Simulation summary

When monoclinic Na₄LiInO₄ in C2, monoclinic is calculated with HSE06 hybrid DFT, the energy of formation is -1.4 eV/atom.
When Ni3Sn-type LaAl₃ in P6₃/mmc, hexagonal is calculated with vdW-DF2, the energy of formation is -0.5 eV/atom. As measured, it has a formation enthalpy of -176 kJ/mol (powder, direct calorimetry).
We ran r2SCAN meta-GGA on rhombohedral BaRh₂Ga in R3̄m, rhombohedral and found that its energy of formation is -0.5 eV/atom.
We ran HSE06 hybrid DFT on Fe2Ni2Al in R-3m and found that its energy of formation is -0.3 eV/atom.
We ran GGA-PBEsol on In5AlN6 in P3m1 and found that its energy of formation is -0.2 eV/atom.
We ran rVV10 on Zr2Ti2Se3S5 in Cm and found that its energy of formation is -1.4 eV/atom.
We ran SevenNet-l3i5 (machine-learned potential) on karrooite (MgTi₂O₅) in Cmcm, orthorhombic and found that its energy of formation is -3.0 eV/atom. In the lab, MgTi2O5 (Cmcm) shows a formation enthalpy of -2509 kJ/mol (298 K, NIST-JANAF thermochemical tables).
We ran HSE06 hybrid DFT on trigonal Ca₂MnO₃ in P3̄m1, trigonal and found that its energy of formation is -2.6 eV/atom.
When cubic Fr₂CsAuF₆ in Fm3̄m, cubic is calculated with r2SCAN meta-GGA, the energy of formation is -2.2 eV/atom.
When trigonal Zn₈Te₇S in P3m1, trigonal is calculated with PET-OMat-S (machine-learned potential), the energy of formation is -0.5 eV/atom.
When cubic In₄AsBi₃ in P4̄3m, cubic is calculated with GGA-PBEsol, the energy of formation is 0.0 eV/atom.
We ran r2SCAN-L on tetragonal TaRu₂Cu in I4̄m2, tetragonal and found that its energy of formation is 0.0 eV/atom.